First-principles data

Task: estimate the DFT (PBE) result for lanthanum scandate (P-3m1, no. 164).
Answer: atomic volume 14.0 A^3/atom
In experiments on LaScO3 (Pnma), the volume is 13.31 Å³/atom (diffraction).

Task: estimate the DFT (PBE) result for RuSbAs (Pmn21, no. 31) (+1% (010) biaxial strain).
Answer: atomic volume 19.8 A^3/atom

Task: estimate the DFT-LDA result for AgMo3 (Pm-3m, no. 221).
Answer: atomic volume 15.0 A^3/atom

Q: What does r2SCAN meta-GGA give for Ba2PdO3 (Immm, no. 71) (+1.5% (001) biaxial strain)?
A: The atomic volume is 17.9 A^3/atom.
Experiment gives unstrained Ba2PdO3 (Immm) a volume of 17.39 Å³/atom (diffraction).

Task: estimate the r2SCAN meta-GGA result for Sc3Zn (Pm-3m, no. 221).
Answer: atomic volume 21.2 A^3/atom

Q: What does vdW-DF-cx give for Li4CaCdSn2 (R-3m, no. 166)?
A: The atomic volume is 20.1 A^3/atom.

Q: What does DFT (PBE) give for HfWC2 (R-3m, no. 166) (-1.2% (11-20) biaxial strain)?
A: The atomic volume is 11.2 A^3/atom.

Task: estimate the EAM (force field) result for CoAg3 (P-6m2, no. 187).
Answer: atomic volume 15.7 A^3/atom

Task: estimate the PET-OMat-S (machine-learned potential) result for Ge3Si3N8 (C2) (+2% biaxial strain in the (010) plane).
Answer: atomic volume 10.9 A^3/atom

Q: What does r2SCAN+D3(BJ) give for trigonal tellurium (uniaxially strained by -0.75% along [11-20])?
A: The atomic volume is 34.0 A^3/atom.
As measured, unstrained Te (P3121) has a volume of 33.94 Å³/atom (diffraction).

Task: estimate the PET-OMat-S (machine-learned potential) result for Ti6BSn2 (P-62m, no. 189).
Answer: atomic volume 17.0 A^3/atom

Q: What does WC give for Zn2HfSnO6 (R3, no. 146)?
A: The atomic volume is 11.5 A^3/atom.